InGaAsP (Pm) / HSE03 / computed energy gap 0.77 eV
Hf2ZrS3Se3, sheet / HSE06@PBE / computed energy gap 1.49 eV
BiIn2GaO6 (R3) / DFT-r2SCAN / computed energy gap 2.12 eV
TiHfC2 (titanium hafnium carbide) (R-3m) / DFT (LDA) / computed energy gap 0.00 eV
SnZrTi2O8 (tin zirconium titanium oxide) (P-4m2) / DFT-r2SCAN / computed energy gap 2.93 eV
FePtPd2 intermetallic (Fm-3m), at 4 gigapascals / DFT-PBE / computed energy gap 0.00 eV
MoAg intermetallic (Cmmm), -1.2% strain applied along the [100] axis / DFT-PBEsol / computed energy gap 0.00 eV
vacancy-ordered double perovskite Cs2TeCl6, (001) plane strained biaxially by +1% / DFT-PBE / computed energy gap 2.63 eV [measured: unstrained Cs2TeCl6 (Fm-3m): optical gap 3.15 eV (powder, 300 K, UV-vis absorption)]
Ga3B3N5As (Cm), +2.4% strain applied along the [100] axis / HSE06@PBE / computed energy gap 1.35 eV
CdZnSSe (P3m1), (0001) plane strained biaxially by +2.4% / DFT-PBE / computed energy gap 1.06 eV [measured: Cd0.5Zn0.5S0.5Se0.5 (wurtzite, P63mc): band gap 2.43 eV (film, 300 K, optical transmission)]
GaAl3N4 (gallium aluminum nitride) (P3m1), +1.6% [0001] uniaxial strain, lateral dimensions fixed / GW (G0W0@PBE) / computed energy gap 4.80 eV [measured: GaAl3N4 (alloy, P63mc): band gap 5.2 eV (film, doped, 295 K, photoluminescence)]
Ga7N3As3P (R3m) / DFT (LDA) / computed energy gap 0.00 eV
W3MoO12 (tungsten molybdenum oxide) (P4), (001) plane strained biaxially by -0.5% / HSE06@PBE / computed energy gap 2.40 eV
ZrS3 (zirconium sulfide) (P2_1/m) / HSE06@PBE / computed energy gap 2.15 eV [measured: band gap 1.91 eV]
Zn3SSeTe (Cm), -2.4% uniaxial strain along [010] / HSE06@PBE / computed energy gap 1.71 eV
Na2LiClBr2 (P3m1), (0001) plane strained biaxially by -2% / HSE06@PBE / computed energy gap 5.37 eV